Calculated properties

[r2SCAN] Ca8La (space group I4/mmm): compression modulus = 19 GPa
[r2SCAN] Ta5W4 (space group I4/mmm): mean linear thermal expansion coefficient at 300 K within the full quasi-harmonic approximation (r2SCAN) = 5.4 ppm/°C, r²SCAN fraction of the positive part of CTE(300 K) compensated by modes with γi < 0 = 0.00 %
[r2SCAN+U] vanadium dioxide(M): V/N = 9.9 Å3/atom [experimental value: volume = 9.84 Å³/atom (diffraction)]
[r2SCAN+rVV10] N3 Sc1 Zr2 (space group Immm): compression modulus = 252 GPa
[r2SCAN] K3In2Te4 (space group P-1): theoretical Eg^dir = 1.67 eV
[derived from HSE06, and from the study of doping limits (r2SCAN, against HSE06's band edges)] Hf1 N2 Zn1 (space group P3m1): width of the Fermi-level window between the doping limits = 1.07 eV
[the study of doping limits (r2SCAN+rVV10, against HSE06's band edges)] Ag5 Ba2 La1 S6 (space group C2/m): upper limit of the Fermi level under n-type doping, measured down from the CBM = 0.708 eV
[r2SCAN] As3 Ti4 (space group I4̄3d): magnetic moment per atom = 0.00 μB/atom